Computed values

At the PBEsol ΔSCF, scaled to measurement level, Y<sub>2</sub>Si<sub>3</sub>O<sub>3</sub>N<sub>4</sub> melilite shows a lowest Ce³⁺ 4f–5d absorption energy of 2.84 eV and a Ce³⁺ 5d → 4f emission band position of 2.60 eV.